Calculated properties

P1 Te1 U1 [P4/nmm] / PBEsol+U (remark: doubtful) / mean atomic volume 24.0 Å3/atom [lab value: P1 Te1 U1 (I4/mmm): volume 23.85 Å³/atom (diffraction)]
Mo1 Se6 Zr3 [R$\bar{3}$] / PET-OMat-S (machine-learned potential) / elastic stiffness c44 63.53 GPa / ν$_{H}$ 0.253 / aggregate compressional wave velocity V$_{P}$ 4.541 km s⁻¹ / polycrystalline transverse sound velocity 2.612 km s⁻¹ / Debye temperature Θ$_{D}$ from the average sound velocity 305.9 K
Cd$_{2}$ZnC$_{10}$N$_{4}$O$_{8}$H$_{14}$Cl$_{4}$ [P$\bar{1}$] / PBEsol (remark: doubtful) / conduction-band effective mass 6.13 m_0
NaLi2Rh3Se6 [R-3] / HSE06 / conduction-band effective mass 0.31 m_0
Sn3Sb2Se6 [P-31m] / PET-MAD-S 1.6 (machine-learned potential) / formation energy per atom -0.29 eV atom⁻¹
Pb3CdTe4 [R-3m] / WC / calculated E$_{g}$ (direct) 0.709 eV
C$_{18}$H$_{4}$Cl$_{4}$N$_{4}$S$_{4}$ [P$\bar{1}$], at a pressure of 0.5 GPa / rVV10 (remark: doubtful: the cell isn't fully relaxed) / calculated bandgap 1.09 eV
Ba2 Mn1 Nb1 O6 [Fm$\bar{3}$m], alternating spin-up and spin-down (001) planes / r2SCAN / magnetic moment 0.00 μB/atom
LaCe2In2 [Imm2], +0.8% uniaxial strain along [100] / PBEsol / magnetic moment 0.27 μB/atom
Al3 Mo3 Nb1 Ti1 [Pmm2] / r2SCAN / lattice constant a 3.382 angstrom / lattice parameter b 4.276 angstrom / lattice constant c 8.695 angstrom / crystal density 6.729 g/cm^3 / mean nearest-neighbour (NN) spacing 2.704 angstrom / minimum distance from Mo to its nearest neighbors 2.670 angstrom
Ga5 P4 Sb1 [R3m] / HSE06 / calculated bandgap 0.63 eV
Ta [Im$\bar{3}$m] / PBEsol / mean atomic volume 17.7 Å3/atom [lab value: volume 18.01 Å³/atom (diffraction)]